{"formula": "Al3CuNiRu", "sg": "Cmcm, orthorhombic", "xc": "r2SCAN+rVV10", "formation energy from the elements [eV atom⁻¹]": -0.37}
{"formula": "alpha-Sn", "xc": "PET-OMat-S (machine-learned potential)", "atomic volume [Å^3/atom]": 36.8, "experiment": "volume = 34.19 Å³/atom (diffraction)"}
{"formula": "SbAlPAs", "sg": "P3m1", "xc": "DFT-LDA", "atomic volume [Å^3/atom]": 25.9}
{"formula": "ordered Sc0.8Al0.2N", "sg": "C2/m, monoclinic", "xc": "GGA-PBE", "B0 [GPa]": 203}
{"formula": "NbErO4", "sg": "Cmmm, orthorhombic", "xc": "GGA-PBE", "magnetization M [μB/atom]": 0.50}
{"formula": "MoZrHf2N4", "sg": "P3m1, trigonal", "xc": "GGA-PBEsol", "atomic volume [Å^3/atom]": 11.4}
{"formula": "hawleyite (CdS)", "xc": "GW (G0W0@PBE)", "computed min. direct gap [eV]": 2.023, "experiment": "band gap = 2.4 eV (zincblende, 300 K, direct)"}
{"formula": "ordered Sn0.125Si0.875", "sg": "Cm, monoclinic", "case": "+1.5% uniaxial strain along [100]", "xc": "GGA-PBEsol", "atomic volume [Å^3/atom]": 21.7}
{"formula": "Ti2HfSr3O9", "sg": "P4/mmm, tetragonal", "case": "+1% biaxial strain in the (100) plane", "xc": "r2SCAN meta-GGA", "atomic volume [Å^3/atom]": 12.8}
{"formula": "Ti2ZrBa3O9", "sg": "P4/mmm, tetragonal", "xc": "PET-OMat-S (machine-learned potential)", "atomic volume [Å^3/atom]": 13.8}
{"formula": "ZrSi5N8", "sg": "I-4, tetragonal", "case": "+1.5% biaxial strain in the (001) plane", "xc": "HSE06@PBE", "remark": "doubtful: the step to a band edge, which was taken from another method's bands, may not hold here", "computed min. direct gap [eV]": 4.731}
{"formula": "Ni2FeBe", "sg": "P4/mmm, tetragonal", "case": "+2.25% biaxial strain in the (001) plane", "xc": "optB88-vdW", "magnetization M [μB/atom]": 0.82}
{"formula": "ordered MgHf0.5Zr0.5O3", "sg": "Fm-3m, cubic", "xc": "HSE06@PBE", "computed min. direct gap [eV]": 2.225}
{"formula": "α-Ge3N4", "case": "at 16 GPa", "xc": "PET-MAD-S 1.6 (machine-learned potential)", "lowest optical phonon frequency at Γ (imaginary shown as negative) [cm-1]": 108.0}
{"formula": "Ti2AlTlS6", "sg": "Pmm2, orthorhombic", "xc": "PET-OMat-S (machine-learned potential)", "remark": "doubtful: it relaxed to a cell whose proportions differ from the given one's by over 8%", "Hill shear modulus [GPa]": 9.77, "Hill-averaged Young's modulus [GPa]": 24.76}
{"formula": "CuNi3Co4", "sg": "Pmmm, orthorhombic", "xc": "GGA-PBEsol", "density of states within about 0.2 eV of the Fermi energy [states/eV per atom]": 1.136, "spin polarisation in the vicinity of the Fermi level [%]": -72.44, "maximum local spin moment [μ_B]": 1.692}
{"formula": "Ga2Sb2Se3Te3", "sg": "Cm", "xc": "PBE+D3(BJ)", "density ρ [g cm⁻³]": 6.177, "nearest-neighbor distance averaged over all atoms [Å]": 2.656, "lattice constant a [Å]": 14.88, "cell length b [Å]": 3.919, "cell parameter along the c axis [Å]": 9.379, "interaxial angle β in the conventional cell [°]": 99.76}
{"formula": "GaCuMg4O6", "sg": "P2/m, monoclinic", "case": "at 4 GPa", "xc": "SevenNet-l3i5 (machine-learned potential)", "atomic volume [Å^3/atom]": 9.6}
{"formula": "AlB3N4", "sg": "Imm2", "case": "at 2 GPa", "xc": "r2SCAN+rVV10", "lattice constant a [Å]": 2.628, "cell length b [Å]": 12.22, "cell parameter along the c axis [Å]": 4.685, "density ρ [g cm⁻³]": 2.548, "nearest-neighbor distance averaged over all atoms [Å]": 1.493, "shortest N–X distance (X in the first shell) [Å]": 1.361}
{"formula": "MnSr2TeO6", "sg": "I4/m, tetragonal", "xc": "GGA-PBEsol", "atomic volume [Å^3/atom]": 12.8}
{"formula": "paraelectric hexagonal MnYO3", "case": "+2% biaxial strain in the (10-10) plane", "xc": "DFT-LDA", "maximum local spin moment [μ_B]": 3.916, "experiment": "unstrained MnYO3 (P63cm): ordered moment = 3.3 μB (for Mn, 10 K, neutron powder diffraction)"}
{"formula": "alpha-quartz SiO2", "case": "+1.5% biaxial strain in the (0001) plane", "xc": "Tersoff (force field)", "atomic volume [Å^3/atom]": 13.9, "experiment": "unstrained SiO2 (P3221): volume = 12.54 Å³/atom (diffraction)"}
{"formula": "HfZr3N4", "sg": "Pm-3m", "case": "on the lattice of HfTi3N4", "xc": "r2SCAN meta-GGA", "density of states within about 0.2 eV of the Fermi energy [states/eV per atom]": 0.265, "Hill shear modulus [GPa]": 234.2, "Hill-averaged Young's modulus [GPa]": 610.0, "c11 [GPa]": 1155, "c12 [GPa]": 194.6, "c44 [GPa]": 138.3}
{"formula": "delta′-Al3Li", "case": "+1.5% uniaxial strain along [111]", "xc": "PBE+D3", "lowest optical phonon frequency at Γ (imaginary shown as negative) [cm-1]": 212.0}